Simulation summary

Calculations on In1 N3 Si1 Zn1 in Cc with r2SCAN+D4 yield a hole effective mass m_h* harmonically averaged over directions of 0.812 m₀.
With PET-OMat-S (machine-learned potential), we obtain for A15 Mo3Ge in Pm-3n a formation enthalpy of -0.2 eV atom⁻¹. In experiments on it, the formation enthalpy is -21 kJ/mol.
Calculations on Ge2 Ni1 Pt1 in Pmc21 with DFT-LDA yield a V/N of 14 Å³/atom.
With r2SCAN meta-GGA, we obtain for a 2D form of Bi1 Sb1 Te3 (untwisted bilayer, Te over a subsurface Te site of the other layer) (remark: doubtful) an IP of 5.0 eV.
Calculations on Al2 As1 Ga2 N2 P1 in P1 (superlattice with a 2 + 2 repeat) with r2SCAN meta-GGA yield a DOS near E_F (about ±0.4 eV) of 0.088 states/eV per atom.
Calculations on Al2 Ga1 Sb4 Ti1 in P-4m2 with DFT (PBE) yield a V/N of 31 Å³/atom.
Calculations on ordered Na0.5Li0.5Ta0.5Nb0.5O3 in R3 (superlattice with a 1 + 1 repeat) with DFT (PBEsol) yield a hole effective mass m_h* harmonically averaged over directions of 2.540 m₀.
With DFT-LDA, we obtain for a 2D form of indium(II) telluride (parallel bilayer, Te-on-In stacking) (remark: doubtful) an electron affinity χ of 4.2 eV.
With PET-MAD-S 1.6 (machine-learned potential), we obtain for ordered Zr0.5Ti0.5NbSi2 in Pmmm (superlattice with a 1 + 1 repeat) a formation enthalpy of -0.4 eV atom⁻¹.
With DFT (PBEsol), we obtain for SiGeN2O in Cm (2 + 2 superlattice) a hole effective mass m_h* harmonically averaged over directions of 2.748 m₀.
Calculations on a 2D form of Se1 Te1 W1 (2L, θ = 180°, Se-over-hollow registry) with LAK (remark: doubtful) yield an IP of 3.8 eV.
With DFT-LDA, we obtain for Ge1 Mo1 Si1 in I4mm a V/N of 14 Å³/atom.
Calculations on Hf1 Pd1 Ti1 Zn1 in P4mm (superlattice with a 1 + 1 repeat) with MACE-MPA-0 (machine-learned potential) yield a bulk modulus of 106 GPa.
With DFT-LDA, we obtain for a sheet of FeI2 (two layers, parallel, I over I) a magnetic moment of 1.3 Bohr magnetons per atom.
Calculations on Ce1 Cl6 La1 in P-6 with MACE-MPA-0 (machine-learned potential) yield a V/N of 27 Å³/atom.
With DFT (PBEsol), we obtain for ordered InP0.5Sb0.5 in P-4m2 a calculated density of 5.329 g cm⁻³, a mean nearest-neighbour (NN) spacing of 2.642 Å, an a-axis lattice constant of 4.379 Å, a lattice parameter c of 6.215 Å and an average bond length from Sb to its 4 closest atoms of 2.778 Å.
With DFT (PBEsol), we obtain for ordered LaBr1.5Cl1.5 in P-6 (superlattice with a 3 + 3 repeat) a formation enthalpy of -2.3 eV atom⁻¹.
Calculations on a 2D form of lead dichloride (untwisted bilayer, Cl over a subsurface Cl site of the other layer) with r2SCAN meta-GGA yield an IP of 7.6 eV.
Calculations on ordered Al0.5Ga0.5P0.25As0.5Sb0.25 in Cm (superlattice with a 2 + 2 repeat) with PET-OMAD-S+D3(BJ) (machine-learned potential) yield a Θ_D (elastic) of 323.6 K.
With HSE06 hybrid DFT, we obtain for a sheet of BiSbSe2Te (two layers, parallel, Se over Te) a calculated band-gap energy of 1.1 eV.
With DFT (PBEsol), we obtain for Fe1 Ni3 Pt1 Y1 in P-6m2 a V/N of 14 Å³/atom.
With DFT-LDA, we obtain for In2 Mn1 Ni1 in P4/mmm a magnetic moment of 0.8 Bohr magnetons per atom.
With r2SCAN+D3(BJ)-ATM, we obtain for niobium metal in Im-3m a V/N of 18 Å³/atom. When Nb (Im-3m) is measured, the volume is 18.07 Å³/atom (diffraction).
Calculations on Mo1 Re1 S2 Te2 in Cm with rev-vdW-DF2 yield a DOS near E_F (about ±0.4 eV) of 0.434 states/eV per atom.
With PBE+D3(BJ), we obtain for a 2D form of Mo1 S1 Se1 (180°-twisted bilayer, Se-on-S stacking) an a-axis lattice constant of 3.214 Å, a mean nearest-neighbour (NN) spacing of 2.446 Å, a distance between the outermost atomic planes of 10.04 Å and a spacing d between monolayer centers in the bilayer of 6.793 Å.
Calculations on S2 Se2 Sn1 Zr1 in Cmmm (superlattice with a 1 + 1 repeat) with DFT (PBE) yield a DOS near E_F (about ±0.4 eV) of 0.165 states/eV per atom.
Calculations on Cu1 Ge1 O2 in P3m1 with DFT-LDA yield a V/N of 12 Å³/atom.
Calculations on Co3SiGe in P-6m2 (1 + 1 superlattice) with r2SCAN+rVV10 (remark: doubtful: it includes the strain energy of another functional's geometry) yield a formation enthalpy of -0.1 eV atom⁻¹.
Calculations on Mn6AgZnCN in P4mm (1 + 1 superlattice) with DFT (PBEsol) yield a magnetic moment of 1.1 Bohr magnetons per atom.
Calculations on Ag1 Li1 in R-3m (superlattice with a 2 + 2 repeat) with DFT (PBEsol) yield a V/N of 17 Å³/atom. Measurements on Ag1 Li1 (Pm-3m) find a volume of 15.90 Å³/atom (diffraction).
With DFT-LDA, we obtain for a sheet of GaS (two layers, parallel, S over Ga) an electron affinity χ of 4.1 eV.
With r2SCAN+D3(BJ), we obtain for ordered Ta0.5Nb0.5Se0.5S0.5Te in P3m1 (superlattice with a 2 + 2 repeat) a V/N of 24 Å³/atom.